crystal, symmetry, measured, theory, result
strontium nickel molybdate, "P2₁/c, No. 14", "Sr2NiMoO6 (I4/m): ordered moment 1.92 μB (for Ni, 2 K, neutron powder diffraction)", HSE06, maximum absolute site-projected moment within Ni spheres 1.72 μ_B
LaRhS₃, "Pnma, No. 62", -, r²SCAN, principal component of the electric field gradient at the lanthanum site -3.68 ×10²¹ V/m²; η of the EFG at La 0.69; magnitude of the La quadrupole coupling constant 18.3 MHz; highest-frequency La NQR line 3.73 MHz; principal component of the electric field gradient at the rhodium site -4.27 ×10²¹ V/m²; η of the EFG at Rh 0.31
BaNd₂Ti₃O₁₀, "Cmcm, No. 63", -, r²SCAN, a-axis electron effective mass 0.44 mₑ; electron effective mass along [001] 0.51 mₑ
LaEuPd₂, "Amm2, No. 38", -, r²SCAN, m(La) 0.06 μ_B; m(Eu) 6.78 μ_B